Calculations on ZrIr2Li in P4/mmm with DFT-r2SCAN yield a resistivity ρ at 300 K of 20.6 uOhm cm.
Calculations on AuIn2Sn2Sb in R-3m with DFT-PBEsol yield a resistivity ρ at 300 K of 20.4 uOhm cm.
Calculations on B3N2As in P3m1 (6 GPa) with DFT-r2SCAN yield a resistivity ρ at 300 K of 22.9 uOhm cm.
With DFT-PBEsol, we obtain for BaPt2Al2 in I4/mmm (lattice parameters set to BaPt2Zn2 values) a resistivity ρ at 300 K of 18.4 uOhm cm.
With DFT-PBEsol, we obtain for ScAuAg2 in P4mm a resistivity ρ at 300 K of 13.3 uOhm cm.
Calculations on BaAgGaSn2 in I4mm with DFT-PBEsol yield a resistivity ρ at 300 K of 19.4 uOhm cm.
Calculations on Heusler MgSnNi2 with DFT-PBEsol yield a resistivity ρ at 300 K of 8.2 uOhm cm.
With DFT-r2SCAN, we obtain for YPdRhGe2 in I-4m2 a resistivity ρ at 300 K of 33.7 uOhm cm.
Calculations on CaZnCuGe2 in I-4m2 with DFT-PBEsol yield a resistivity ρ at 300 K of 12.0 uOhm cm.
Calculations on Mo4Pt in R-3m with DFT-r2SCAN yield a resistivity ρ at 300 K of 26.9 uOhm cm.
Calculations on D022 WNi3 with DFT-r2SCAN yield a resistivity ρ at 300 K of 21.5 uOhm cm.
With DFT-PBEsol, we obtain for ZrTi2N in Cmmm (lattice parameters set to ZrTi2O values) a resistivity ρ at 300 K of 16.1 uOhm cm.
Calculations on NiCu2Al in P4/mmm with DFT-r2SCAN yield a resistivity ρ at 300 K of 6.9 uOhm cm.
With DFT-PBEsol, we obtain for Hf3CN2 in P-3m1 a resistivity ρ at 300 K of 12.1 uOhm cm.
With DFT-PBEsol, we obtain for TiTa2W3 in P-3m1 a resistivity ρ at 300 K of 15.9 uOhm cm.
Calculations on PdAuSb2 in P-3m1 with DFT-r2SCAN yield a resistivity ρ at 300 K of 18.1 uOhm cm.
Calculations on PtAgCu6 in P4/mmm with DFT-r2SCAN yield a resistivity ρ at 300 K of 3.0 uOhm cm.
With DFT-PBEsol, we obtain for Hf2PdAu3 in P4mm a resistivity ρ at 300 K of 19.3 uOhm cm.
With DFT-PBEsol, we obtain for TiGeSi in C2/c a resistivity ρ at 300 K of 12.4 uOhm cm.
Calculations on Ti4N3 in Cmmm with DFT-PBEsol yield a resistivity ρ at 300 K of 25.5 uOhm cm.
With DFT-r2SCAN, we obtain for SrMgPd6 in P4/mmm a resistivity ρ at 300 K of 17.2 uOhm cm.
Calculations on Sc3AlN in Cmmm with DFT-PBEsol yield a resistivity ρ at 300 K of 51.2 uOhm cm. When Sc3AlN (Pm-3m) is measured, the resistivity is 41.2 μΩ cm (single crystal, film, 295 K).
Calculations on Ni3Sn-type Ti3In with DFT-r2SCAN yield a resistivity ρ at 300 K of 68.0 uOhm cm.
With DFT-PBEsol, we obtain for IrRh4Al5 in P4/m a resistivity ρ at 300 K of 5.5 uOhm cm.